- C15 PbAu2: revPBE (remark: without LO-TO splitting) highest-frequency Γ mode without LO–TO splitting 162 cm^-1
- orthorhombic MoWO6 (Imma): DFT-PBE (remark: doubtful: it includes the strain energy of another functional's geometry) formation enthalpy -2.01 eV per atom
- cubic SiGeC4P8 (P-43m): PBEsol+D3(BJ) DOS within ~0.4 eV of E_F 0.584 states/eV per atom
- In2GaAlO6 (P-6m2), +1% biaxial strain in the (11-20) plane: MACE-MPA-0 (machine-learned potential) cell volume per atom 11.7 Å³ per atom
- monoclinic NbTaC2 (C2): PET-OMAD-S (machine-learned potential) cell volume per atom 11.0 Å³ per atom
- monoclinic Sn2NiCu2Ag3 (Pm), biaxially strained by -2.25% in the (001) plane: DFT-PBE DOS within ~0.2 eV of E_F 0.382 states/eV per atom, E(ε) − E(0) 5.646 meV atom⁻¹, average in-plane normal stress (+ tensile, − compressive) -2.218 GPa
- rhombohedral ZrCo2CaO6 (R32): DFT-PBEsol formation enthalpy -2.14 eV per atom
- tetragonal AlBP2 (P-4m2): PBEsol+D3(BJ) minimum optical phonon frequency ω_min at the Γ point (imaginary modes negative) 173.5 cm^-1
- orthorhombic B2NSb (Cmm2): r2SCAN+D3(BJ) cell volume per atom 15.6 Å³ per atom
- Fe2CoPd (P4/mmm): DFT-PBE total magnetic moment per atom 1.88 μ_B/atom
- YScSi2O7 (C2): hybrid DFT (HSE06) computed energy gap 6.61 eV
- rhombohedral ScGaCl6 (R3): hybrid DFT (HSE06) computed energy gap 4.74 eV
- hexagonal Zn2Ni7CoLa2 (P-6m2), biaxially strained by +3% in the (0001) plane: DFT-PBE DOS within ~0.4 eV of E_F 0.906 states/eV per atom, spin polarisation in the vicinity of the Fermi level -35.39 %, largest single-site spin moment (m_max) 1.350 μB
- CaF2-type nickel disilicide, -3% axial strain in the [110] direction: GFN1-xTB (tight binding) E(ε) − E(0) -3.706 meV atom⁻¹, σ_uniaxial (tensile > 0) 2.545 GPa
- rhombohedral lithium scandium tetrafluoride (R-3m): DFT-PBE (remark: doubtful) reciprocal of the direction-averaged inverse hole effective mass 2.550 mₑ
- tetragonal FeMn (P4/mmm), -4.5% biaxial strain in (100), no Poisson relaxation: DFT (r2SCAN) (remark: doubtful) DOS within ~0.2 eV of E_F 1.254 states/eV per atom, mean Fermi velocity ⟨v_F⟩ 3.688 10⁵ m/s
- rhombohedral Ga2InScO6 (R3), biaxially strained by -0.75% in the (0001) plane: SevenNet-0+D3(BJ) (machine-learned potential) E(ε) − E(0) 1.315 meV atom⁻¹, average in-plane normal stress (+ tensile, − compressive) -2.549 GPa
- trigonal Zn5Mg3O8 (P3m1), uniaxially strained by +3% along [1-100], zero transverse strain: DFT-PBEsol effective mass of electrons 0.23 mₑ
- tetragonal TaZrCN (P4/mmm), uniaxially strained by +1.6% along [001], zero transverse strain: DFT-PBEsol DOS within ~0.2 eV of E_F 0.333 states/eV per atom, mean Fermi velocity ⟨v_F⟩ 8.591 10⁵ m/s, E(ε) − E(0) 4.975 meV atom⁻¹, σ_uniaxial (tensile > 0) 9.087 GPa
- SiGe5N8 (Pm), -1.5% uniaxial strain along [010]: DFT (LDA) effective mass of electrons 0.33 mₑ
- trigonal Nb2TaCN2 (P3m1), biaxially strained by +0.5% in the (0001) plane: DFT-PBEsol unit cell dimension a 2.978 Å, cell length c 8.540 Å, density ρ 10.30 g/cm³, average nearest-neighbor distance 2.219 Å, minimum first-shell distance around Nb 2.210 Å, largest Nb–ligand distance in the first coordination shell 2.257 Å
- SnGeO4 (Cmmm), +0.75% shear strain between [010] and [001]: rigid-ion Morse (force field) (remark: without LO-TO splitting) highest-frequency Γ mode without LO–TO splitting 917 cm^-1
- In5GaSbBi5 (Pmm2), +2% uniaxial strain along [010]: PBE+D3(BJ) DOS within ~0.4 eV of E_F 0.379 states/eV per atom, E(ε) − E(0) 1.580 meV atom⁻¹, σ_uniaxial (tensile > 0) 0.917 GPa
- hexagonal potassium bismuthide (P6_3/mmc): DFT-PBE minimum optical phonon frequency ω_min at the Γ point (imaginary modes negative) 27.43 cm^-1
- orthorhombic Ta2Ag2P3Cl3 (Amm2): DFT-PBE cell volume per atom 19.8 Å³ per atom
- monoclinic Zn5CdO6 (Cm), biaxially strained by -4.5% in the (010) plane: DFT-PBE average in-plane normal stress (+ tensile, − compressive) -6.301 GPa
- rhombohedral AlBAs2 (R3m): DFT (r2SCAN) (remark: without LO-TO splitting) highest-frequency Γ mode without LO–TO splitting 637 cm^-1
- SiGe (Pmna): DFT-PBEsol cell volume per atom 21.4 Å³ per atom
- MgAgAs-type SnAuSc: DFT-PBEsol cell volume per atom 22.0 Å³ per atom; vs experiment: volume = 22.04 Å³/atom (diffraction)
- tetragonal Ga3InN4 (P-4m2): RPBE computed minimum direct band gap 1.005 eV; vs experiment: Ga3InN4 (alloy, P63mc): band gap = 2.55 eV (film, 105 nm, 295 K, optical transmission)
- monoclinic NiTi2HfSi4 (Pm): PET-OMat-S (machine-learned potential) (remark: without LO-TO splitting) highest-frequency Γ mode without LO–TO splitting 421 cm^-1
- InGaSe2, sheet, +2% biaxial strain in its plane: DFT-PBEsol minimum optical phonon frequency ω_min at the Γ point (imaginary modes negative) 44.28 cm^-1